crystal; space group; system; method; result; experimental value
InAl2As3 (11-20); P3m1; 4.1 Å slab; r2SCAN; "mean nearest-neighbor separation 2.427 Å; film thickness (nucleus to nucleus) 2.841 Å; smallest interatomic separation 2.385 Å"; -
Ba2NiWO6; Fm-3m; -; PBE; cell volume per atom 13.6 A^3/atom; volume 13.12 Å³/atom (diffraction)
Bi2O2Se; I4/mmm; (101) surface, 3.7 Å film; PBEsol; "mean nearest-neighbor separation 2.272 Å; film thickness (nucleus to nucleus) 1.953 Å; smallest interatomic separation 2.108 Å"; -
MoWPt3Au3; I4mm; -; revPBE; electronic density of states near the Fermi level (within about 0.4 eV) 1.471 states/eV per atom; -